Calculated properties

Within DFT-r2SCAN, Fe2P2O7 (space group C2/m) is found to have an average nearest-neighbor distance at the 6-coordinate Fe site of 2.145 angstrom. SrCa2Te3 (space group P-3m1) was studied in DFT-r2SCAN, where its harmonic mean of the directional hole effective masses equals 0.360 mₑ, its G_VRH equals 24.83 GPa, its Young's modulus (Voigt–Reuss–Hill average) equals 61.28 GPa, its elastic stiffness constant C11 equals 69.42 GPa and its elastic stiffness constant C12 equals 19.98 GPa. Within DFT-r2SCAN, CuNaC2 (space group P4/mmm) (remark: without LO-TO splitting) is found to have a highest-frequency Γ mode without LO–TO splitting of 2001 cm⁻¹. Sc2S3 (space group C2/m) (uniaxial [010] strain of -0.75%) was studied in DFT-PBEsol, where its average volume per atom equals 21 Å3/atom. Within r²SCAN+D4, Na2LiAg2AuC6 (space group C2) is found to have an average high-frequency dielectric constant of 3.794 and a directionally averaged long-wavelength refractive index of 1.948. Within EAM (force field), NiAg5 (space group Cmmm) is found to have a G_VRH of 36.92 GPa, a Young's modulus (Voigt–Reuss–Hill average) of 100.0 GPa, a polycrystalline Poisson's ratio ν (Hill average) of 0.354, a longitudinal sound velocity vl (polycrystalline) of 4.012 km s⁻¹, a polycrystalline shear wave velocity of 1.905 km s⁻¹ and an elastic-constant Debye temperature TD of 251.8 K. Within optB86b-vdW, HfYAs (space group P4/nmm) is found to have a ΔEf of -1.0 eV atom⁻¹. Within DFT-PBEsol, Zr5C2N3 (space group P-6m2) is found to have an incompressibility of 221 GPa. Within DFT-PBEsol, CsCuC2 (space group P4/mmm) (on the lattice of RbCuC2) is found to have a calculated minimum vertical band gap of 1.283 eV. Within PET-MAD-S 1.6 (machine-learned potential), Hg6S2TeSe3 (space group P1) is found to have a G_VRH of 12.88 GPa, a Young's modulus (Voigt–Reuss–Hill average) of 35.44 GPa, a maximum phonon frequency at Γ (simulation cell) of 254.6 cm⁻¹, an alloy formation enthalpy from the Cmc21 parent compounds Hg3SSe2 and Hg3STe2 of 3.110 meV per atom, a polycrystalline Poisson's ratio ν (Hill average) of 0.375 and a longitudinal sound velocity vl (polycrystalline) of 2.898 km s⁻¹. TlPd7 (space group I4/mmm) was studied in DFT-r2SCAN, where its average volume per atom equals 16 Å3/atom. Within DFT (LDA), Pt3Nb2 (space group Immm) is found to have a ΔEf of -0.7 eV atom⁻¹. Mo2WTa (space group C2/m) was studied in DFT-PBEsol, where its DOS within ~0.2 eV of EF equals 0.409 states/eV per atom, its Fermi velocity averaged over the Fermi surface equals 7.622 10⁵ m/s, its G_VRH equals 121.0 GPa, its Young's modulus (Voigt–Reuss–Hill average) equals 316.4 GPa, its unscreened plasma energy averaged over polarisation directions equals 7.082 eV and its orientation-averaged ρλ product equals 9.121 10⁻¹⁶ Ω m². Within DFT-r2SCAN, Pd3W (space group P6_3/mmc) is found to have an average volume per atom of 15 Å3/atom. zinc-blende Si0.5Ge0.5 (space group F-43m) ((111) plane strained biaxially by +3.6%, remaining dimensions unchanged) was studied in DFT-HSE06, where its calculated band-gap energy equals 0.8 eV. When Si0.5Ge0.5 (alloy, amorphous) is measured, the optical gap is 1.45 eV (film, hydrogenated a-Si,Ge:H, about 50 at.% Ge, glow discharge, Tauc plot). Within DFT-HSE06, Al6PAs5 (space group P3m1) (at the lattice parameters of Ga6PAs5) is found to have a calculated band-gap energy of 2.4 eV. Within DFT-PBEsol, Sr2Co6AlGa3 (space group P-6m2) is found to have an incompressibility of 116 GPa. Within DFT (LDA), Rb2Te (space group P4/nmm) is found to have an average volume per atom of 42 Å3/atom. NiRu2Mo3 (space group P-6m2) was studied in vdW-DF-cx (remark: doubtful: it includes the strain energy of another functional's geometry), where its ΔEf equals 0.1 eV atom⁻¹. CaNiMnGe2 (space group I-4m2) was studied in DFT-HSE06, where its average volume per atom equals 18 Å3/atom. Within rVV10, GeS (space group P3m1) is found to have an average volume per atom of 24 Å3/atom. In experiments on GeS (Pnma), the volume is 20.48 Å³/atom (diffraction). Within DFT-r2SCAN, BaCrNiAs2 (space group I-4m2) (+3.6% biaxial strain in the (100) plane) (remark: doubtful) is found to have a cell length c of 13.69 angstrom, a ρ of 5.947 g/cm^3, an average nearest-neighbour interatomic distance of 2.640 angstrom, a d_min(As–first shell) of 2.424 angstrom, a maximum first-shell As–neighbour separation r_max of 2.481 angstrom and a strain component in the direction normal to (100) of -1.823 %. Within LAK, CaBa2Si6 (space group R-3) (remark: doubtful: it includes the strain energy of another functional's geometry) is found to have an alloy formation enthalpy from the P-3m1 parent compounds BaSi2 and CaSi2 of 17.23 meV per atom. Within DFT-r2SCAN, Pt5In (space group P-62m) (+0.8% biaxial strain in the (0001) plane) is found to have an average volume per atom of 16 Å3/atom.